First-principles data

Experiment gives HfSrO3 (orthorhombic perovskite, Pnma) at ambient pressure a density of 7.6 g/cm³. Within DFT-PBEsol, HfSrO3 (P4mm, tetragonal) (at 10 GPa) is found to have a crystallographic density Dx of 7.881 g/cc, an average nearest-neighbor distance of 2.189 angstrom and a shortest Hf nearest-neighbor distance of 2.022 angstrom. In experiments on AgAuCs2Cl6 (Fm-3m), a = 10.45 Å (diffraction). AgAuCs2Cl6 (Fm-3m, cubic) was studied in DFT-PBEsol, where its crystallographic density Dx equals 4.965 g/cc, its average nearest-neighbor distance equals 2.736 angstrom, its length of lattice vector a equals 10.16 angstrom and its average of the 6 shortest interatomic distances from the Au site equals 2.516 angstrom. ScBN2 (Cm, monoclinic) was studied in rev-vdW-DF2, where its crystallographic density Dx equals 3.636 g/cc, its average nearest-neighbor distance equals 1.712 angstrom, its length of lattice vector a equals 14.50 angstrom, its lattice parameter b equals 2.877 angstrom, its cell parameter along the c axis equals 5.744 angstrom and its ∠(a, c) of the conventional cell equals 106.6 deg. Within DFT-PBEsol, IrMoGe (P4/nmm, tetragonal) is found to have a crystallographic density Dx of 12.97 g/cc, an average nearest-neighbor distance of 2.566 angstrom, a length of lattice vector a of 3.745 angstrom, a cell parameter along the c axis of 6.590 angstrom and an average of the 12 shortest interatomic distances from the Mo site of 2.725 angstrom. Sc3BN4 (C2/m) was studied in DFT-PBEsol, where its crystallographic density Dx equals 4.167 g/cc, its average nearest-neighbor distance equals 2.022 angstrom, its length of lattice vector a equals 10.08 angstrom, its lattice parameter b equals 2.926 angstrom, its cell parameter along the c axis equals 5.470 angstrom and its ∠(a, c) of the conventional cell equals 94.55 deg. Within DFT-PBEsol, CrYKO3 (Imm2, orthorhombic) (remark: not the ground state) is found to have a crystallographic density Dx of 4.797 g/cc, an average nearest-neighbor distance of 2.066 angstrom, a length of lattice vector a of 3.392 angstrom, a lattice parameter b of 3.813 angstrom, a cell parameter along the c axis of 12.21 angstrom and an average of the 4 shortest interatomic distances from the Cr site of 1.948 angstrom. Within DFT-PBE, Ta3Sr2BaO9 (P4/mmm, tetragonal) is found to have a crystallographic density Dx of 8.105 g/cc, an average nearest-neighbor distance of 2.204 angstrom, a length of lattice vector a of 4.081 angstrom, a cell parameter along the c axis of 12.30 angstrom and an average of the 6 shortest interatomic distances from the Ta site of 2.043 angstrom. Within DFT-r2SCAN, ordered YSc0.5In0.5N2 (I4/mmm, tetragonal) is found to have a crystallographic density Dx of 6.067 g/cc and an average nearest-neighbor distance of 2.329 angstrom. As measured, unstrained Ti2Lu2O7 (Fd-3m) has a density of 7290 kg/m³. Within DFT-PBEsol, pyrochlore Ti2Lu2O7 (under biaxial strain of -2% in the (001) plane) is found to have a crystallographic density Dx of 7.801 g/cc, an average nearest-neighbor distance of 1.982 angstrom, a minimum first-shell distance around Lu of 2.129 angstrom, a distance from Lu to its farthest first-shell neighbor of 2.382 angstrom and a strain perpendicular to the (001) plane of 1.358 %. ordered SnS0.5Se1.5 (P3m1, trigonal) was studied in PBE+D3(BJ), where its crystallographic density Dx equals 5.913 g/cc, its average nearest-neighbor distance equals 2.758 angstrom, its length of lattice vector a equals 3.779 angstrom, its cell parameter along the c axis equals 11.50 angstrom and its average of the 6 shortest interatomic distances from the Sn site equals 2.774 angstrom. HgSnSTe (P4/mmm) was studied in DFT-r2SCAN, where its crystallographic density Dx equals 7.426 g/cc, its average nearest-neighbor distance equals 2.845 angstrom, its length of lattice vector a equals 4.339 angstrom, its cell parameter along the c axis equals 5.690 angstrom and its average of the 6 shortest interatomic distances from the Hg site equals 2.994 angstrom. In experiments on PbSnS2 (teallite, Pnma), the density is 6.501 g/cm³. PbSnS2 (R-3m, rhombohedral) was studied in DFT-PBEsol, where its crystallographic density Dx equals 6.574 g/cc and its average nearest-neighbor distance equals 2.892 angstrom.